crystal  symmetry  observed  theory  remark  result
wurtzite zinc telluride  -  ZnTe (F-43m): shear modulus 23.4 GPa, Young's modulus 61.1 GPa  PET-OMAD-S (machine-learned potential)  -  Hill shear modulus 23.25 GPa; polycrystalline Young's modulus (Hill) 60.09 GPa; C11 81.66 GPa; C12 36.82 GPa; C13 25.94 GPa; C33 93.84 GPa
rocksalt lithium chloride  Fm-3m, cubic  shear modulus 19.23 GPa (rock salt, 295 K, Hill average of measured single-crystal constants, ultrasonic pulse), Young's modulus 47.97 GPa (NaCl structure, polycrystal, 298 K, Voigt-Reuss-Hill average of single-crystal constants, from single-crystal elastic constants), C11 49.4 GPa (rock-salt, single crystal, 298 K), C12 22.6 GPa (rock salt, single crystal), C44 24.9 GPa (300 K)  GGA-PBEsol  -  Hill shear modulus 23.84 GPa; polycrystalline Young's modulus (Hill) 58.38 GPa; C11 63.92 GPa; C12 20.96 GPa; C44 25.57 GPa
AlGa2ScN4  P3m1, trigonal  -  PET-OMAD-S (machine-learned potential)  -  Hill shear modulus 73.26 GPa; polycrystalline Young's modulus (Hill) 192.5 GPa; C11 293.4 GPa; C12 123.4 GPa; C13 103.5 GPa; C33 302.0 GPa
CdGeNBi  P3m1, trigonal  -  PET-OMat-S (machine-learned potential)  -  Hill shear modulus 11.74 GPa; polycrystalline Young's modulus (Hill) 32.49 GPa; C11 80.25 GPa; C12 34.58 GPa; C13 29.68 GPa; C33 71.88 GPa
Hg2Cd4S3Se3  P3m1, trigonal  -  PET-OMat-S (machine-learned potential)  -  Hill shear modulus 15.41 GPa; polycrystalline Young's modulus (Hill) 41.69 GPa; C11 68.27 GPa; C12 39.49 GPa; C13 32.60 GPa; C33 78.99 GPa
rutile (titanium dioxide)  -  shear modulus 109.48 GPa (rutile, single crystal, 298 K, Hill average from single-crystal constants, Brillouin scattering), Young's modulus 273 GPa (density 4200 kg/m3, read from graph), Poisson's ratio 0.276 (Hill average of measured elastic constants)  rigid-ion Morse (force field)  -  Hill shear modulus 131.7 GPa; polycrystalline Young's modulus (Hill) 330.9 GPa; ΔE relative to P3121 -72.86 meV per atom; Poisson's ratio (Voigt–Reuss–Hill average) 0.257
TiAs  Fm-3m  -  PET-MAD-S 1.6 (machine-learned potential)  -  Hill shear modulus 71.97 GPa; polycrystalline Young's modulus (Hill) 177.4 GPa; C11 266.5 GPa; C12 32.46 GPa; C44 51.42 GPa; Poisson's ratio (Voigt–Reuss–Hill average) 0.232
NiAu2Fe  P4/mmm, tetragonal  -  MACE-MPA-0 (machine-learned potential)  not the ground state  Hill shear modulus 50.14 GPa; polycrystalline Young's modulus (Hill) 135.8 GPa; C11 206.8 GPa; C12 119.8 GPa; C13 138.4 GPa; C33 189.6 GPa